cubic HfO3Pb / DFT (r2SCAN) / cell volume per atom: 14.0 Å³ per atom [experimental value: HfO3Pb (Pbam): volume = 14.12 Å³/atom (diffraction)]
hieratite (F6K2Si), +1.5% strain applied along the [111] axis / MACE-MPA-0 (machine-learned potential) / cell volume per atom: 16.1 Å³ per atom [experimental value: unstrained F6K2Si (Fm-3m): volume = 14.99 Å³/atom (diffraction)]
monoclinic CdHgS2 (#8), -1% strain applied along the [100] axis / Stillinger-Weber (force field) / cell volume per atom: 24.9 Å³ per atom
tetragonal MgO6Sr2W, -1% strain applied along the [001] axis / DFT (LDA) / cell volume per atom: 11.9 Å³ per atom
C15 CaAl2 (Fd-3m), at 0.5 GPa / LAK / cell volume per atom: 21.0 Å³ per atom [experimental value: CaAl2 (Fd-3m) at ambient pressure: volume = 21.49 Å³/atom (diffraction)]
GdCo9Ge4 (I4/mcm) / PBE+U / cell volume per atom: 13.0 Å³ per atom
tetragonal Al2LaLuO6 (#121) / CHGNet 0.3.0 (machine-learned potential) / cell volume per atom: 10.6 Å³ per atom
trigonal HgMgSe2 (#156) / DFT (PBE) / cell volume per atom: 29.5 Å³ per atom
Sc3InGaN5 (I4mm) / PET-OMAD-S (machine-learned potential) / cell volume per atom: 11.2 Å³ per atom
Ge5Si (P3m1) / DFT (r2SCAN) / cell volume per atom: 22.3 Å³ per atom
trigonal S2Se2SnV (#156) / PBE+D3(BJ) / cell volume per atom: 21.1 Å³ per atom
BiSbTe3 (Immm) / DFT (r2SCAN) / cell volume per atom: 33.1 Å³ per atom
spinel Cr2FeS4 (#227) / DFT (r2SCAN) / cell volume per atom: 17.6 Å³ per atom [experimental value: volume = 17.83 Å³/atom (diffraction)]
rhombohedral Pb3Te4Zn (#166), 6 GPa / DFT (r2SCAN) / cell volume per atom: 28.6 Å³ per atom
cubic AlPt3 / LAK / cell volume per atom: 15.1 Å³ per atom
cubic C4Si3Sn (#215), +0.5% strain applied along the [111] axis / PET-MAD-S 1.6 (machine-learned potential) / cell volume per atom: 11.7 Å³ per atom
rhombohedral In2N5Sc2Y (#160), (0001) biaxial strain, ε = +1% / PET-MAD-S 1.6 (machine-learned potential) / cell volume per atom: 12.6 Å³ per atom
cubic O4SiTi (#216), 1.5 GPa / rigid-ion Morse (force field) / cell volume per atom: 19.8 Å³ per atom
hexagonal C2GeSi (#187) / PBE+D3(BJ) / cell volume per atom: 14.5 Å³ per atom
monoclinic Ni3PdSi4 (#6), -1.2% strain applied along the [010] axis / DFT (PBEsol) / cell volume per atom: 12.5 Å³ per atom
tetragonal BrCuI (#115) / DFT (LDA) / cell volume per atom: 26.1 Å³ per atom
tetragonal Pb2S3Sn (#139), 1 GPa / MACE-MPA-0 (machine-learned potential) / cell volume per atom: 26.0 Å³ per atom
monoclinic S2Se (#5), C2 ordered phase, 67% dissimilar pairs / PET-OMAD-S+D3(BJ) (machine-learned potential) (remark: doubtful: it relaxed to a cell whose proportions differ from the given one's by over 8%) / cell volume per atom: 20.7 Å³ per atom
cubic MoNb3 (#225) / DFT (r2SCAN) / cell volume per atom: 17.3 Å³ per atom
alpha-quartz SiO2 (P3221) / AM05 / cell volume per atom: 13.4 Å³ per atom [experimental value: volume = 12.54 Å³/atom (diffraction)]
cubic Al2BiLuO6 (#225) / DFT (PBE) / cell volume per atom: 10.5 Å³ per atom
hexagonal AgIn (#187), (0001) biaxial strain, ε = +4.5% / DFT (PBEsol) / cell volume per atom: 20.8 Å³ per atom
orthorhombic SnTi2Zn (#47), 6 GPa / r2SCAN+rVV10 / cell volume per atom: 16.2 Å³ per atom
rhombohedral CoNiO6Ti2 (#146) / MACE-MPA-0 (machine-learned potential) / cell volume per atom: 10.6 Å³ per atom
hexagonal N2O2TiY2 (#187), 2.5 GPa / MACE-MPA-0 (machine-learned potential) / cell volume per atom: 13.4 Å³ per atom
trigonal GeSi3 (#156) / PET-MAD-S 1.6 (machine-learned potential) / cell volume per atom: 20.8 Å³ per atom
cubic In2NiS4 (#227) / DFT (PBEsol) / cell volume per atom: 19.9 Å³ per atom